formula  symmetry  case  experiment  functional  remark  result
rhombohedral niobium(IV) selenide (NbSe$_2$)  R$\bar{3}$m, No. 166  -  NbSe2 (P-6m2): volume = 22.24 Å³/atom (diffraction)  r²SCAN+D3(BJ)  -  atomic volume 22.4 Å3/atom
trigonal WPtSrO$_6$  P312, No. 149  -  -  r²SCAN  without LO-TO splitting  top zone-centre optical mode 766 cm^-1
tetragonal RhMo  P4/mmm, No. 123  -  -  optB88-vdW  -  lowest q = 0 optical phonon frequency ν$_{opt}$ (minus sign if imaginary) 140.3 cm^-1
trigonal Ti$_2$HfSe$_6$  P$\bar{3}$1m, No. 162  -  -  rVV10  -  DOS within ~0.4 eV of E$_F$ 0.377 states/eV per atom
CsLiZnS2  I-4m2  -  -  LDA  -  computed band gap 2.33 eV
cubic HgBaKAs  F$\bar{4}$3m, No. 216  -  -  PET-OMAD-S (machine-learned potential)  -  isotropic shear modulus μ (Hill approximation) 16.67 GPa; modulus of elasticity (Hill average) 41.80 GPa; c$_{11}$ 47.52 GPa; c$_{12}$ 18.64 GPa; c$_{44}$ 18.35 GPa; Poisson's ratio ν$_H$ in the Hill approximation 0.254
trigonal Ga$_2$InN$_3$  P3m1, No. 156  ε$_{biax}$ = +1.2% in the (0001) plane  -  r²SCAN  -  computed band gap 0.77 eV
tetragonal GaHf$_4$Si  I422, No. 97  -  -  GGA-PBEsol  -  atomic volume 18.7 Å3/atom
Nb4N5  I4/m  -  a = 6.853, c = 4.27 Å (powder)  r²SCAN  -  unit-cell parameter a 6.883 Å; c-axis lattice parameter 4.278 Å; density 7.238 g/cm³; nearest-neighbor distance averaged over all atoms 2.110 Å; d$_{min}$(N–first shell) 2.080 Å; maximum first-shell N–neighbour separation r$_{max}$ 2.213 Å
tetragonal Ag$_4$Nb  I4/m, No. 87  -  -  BEEF-vdW  without LO-TO splitting  top zone-centre optical mode 168 cm^-1
KLaSe2  R-3m  on the lattice of KSmSe2  -  PET-OMat-S (machine-learned potential)  without LO-TO splitting  top zone-centre optical mode 176 cm^-1
SnCd4Se5  I-4  +3% biaxial strain in the (001) plane  -  r²SCAN  -  atomic volume 30.8 Å3/atom
AlB2-type zirconium boride  -  +4.5% [0001]/[1$\bar{1}$00] shear strain  -  GGA-PBEsol  without LO-TO splitting  top zone-centre optical mode 788 cm^-1
cubic MoLiRb$_2$F$_6$  Fm$\bar{3}$m, No. 225  -  -  GGA-PBEsol  -  magnetic moment 0.30 μ_B/atom
tetragonal ordered PbS$_{0.25}$Se$_{0.5}$Te$_{0.25}$  P4/mmm, No. 123  ε$_{biax}$ = +1% in the (001) plane  -  GGA-PBEsol  without LO-TO splitting  top zone-centre optical mode 183 cm^-1
cubic MgCuRhSc  F$\bar{4}$3m, No. 216  -  -  LDA (VWN)  -  computed band gap 0.00 eV
orthorhombic ZnNi$_2$CaSr  Imm2, No. 44  -  -  AM05  -  DOS within ~0.2 eV of E$_F$ 0.539 states/eV per atom
orthorhombic Ga$_4$In$_2$PAs$_5$  Pmm2, No. 25  uniaxial strain ε = -2.4% along [001]  -  evGW0@PBEsol  -  computed min. direct gap 0.958 eV
trigonal Mo$_2$Nb$_3$TiC$_3$  P3m1, No. 156  -  -  r²SCAN  -  unit-cell parameter a 3.090 Å; c-axis lattice parameter 14.51 Å; density 7.675 g/cm³; nearest-neighbor distance averaged over all atoms 2.152 Å
MgGaAlSeS2Te  P1  -0.8% biaxial strain in the (001) plane  -  PET-OMat-S+D3(BJ) (machine-learned potential)  -  atomic volume 24.6 Å3/atom
thortveitite-type scandium digermanate  C2/m, No. 12  -  -  PBE0  -  computed band gap 7.09 eV
tetragonal Be$_4$CdSSe$_4$  I$\bar{4}$m2, No. 119  -  -  r²SCAN  -  ε(0) 8.6
rhombohedral B$_2$NP  R3m, No. 160  ε$_{biax}$ = +1.5% in the (0001) plane  -  GFN1-xTB (tight binding)  -  total energy per atom referenced to zero strain 5.850 meV per atom; mean in-plane stress (negative in compression) 6.856 GPa
cubic SnTi$_3$  Pm$\bar{3}$m, No. 221  -  -  HSEsol  -  DOS within ~0.2 eV of E$_F$ 0.820 states/eV per atom
monoclinic W$_2$RuN$_3$  Cm, No. 8  same cell size and shape as TiW$_2$N$_3$  -  GGA-PBEsol  -  DOS within ~0.2 eV of E$_F$ 0.445 states/eV per atom; polarization-averaged intraband plasma energy 4.063 eV; product of resistivity and electron mean free path, averaged over directions 12.01 10⁻¹⁶ Ω m²
monoclinic FeV$_2$  C2/c, No. 15  same cell size and shape as Mn$_2$Fe  -  PBEsol+DMFT  -  maximum PM-phase persistent d-shell moment 0.178 μB; largest instantaneous d-shell moment m$_{inst}$ 1.827 μB; effective mass enhancement 1.262
tetragonal Co$_2$CdP$_2$  I4/mmm, No. 139  -  -  LDA  -  atomic volume 12.7 Å3/atom
trigonal GaSnAgF$_6$  P3, No. 143  ε$_{biax}$ = +3% in the (0001) plane  -  BEEF-vdW  -  total energy per atom referenced to zero strain 5.296 meV per atom; mean in-plane stress (negative in compression) 2.060 GPa
Nb4GaC2P  P-6m2  -  -  SCAN  -  atomic volume 14.1 Å3/atom
rhombohedral BeCd$_4$Te$_5$  R3m, No. 160  uniaxial strain ε = +1% along [0001]  -  r²SCAN  -  unit-cell parameter a 4.493 Å; c-axis lattice parameter 56.36 Å; density 5.543 g/cm³; nearest-neighbor distance averaged over all atoms 2.725 Å; d$_{min}$(Te–first shell) 2.435 Å; maximum first-shell Te–neighbour separation r$_{max}$ 2.839 Å
NiAs-type palladium monotelluride  -  uniaxial strain ε = -1.5% along [0001]  unstrained PdTe (P63/mmc): band gap = 0 eV (a metal, no gap)  r²SCAN+SOC  -  computed band gap 0.00 eV
cubic TlLi$_3$  Fm$\bar{3}$m, No. 225  P = 4.5 GPa  -  rVV10  -  lowest q = 0 optical phonon frequency ν$_{opt}$ (minus sign if imaginary) 219.7 cm^-1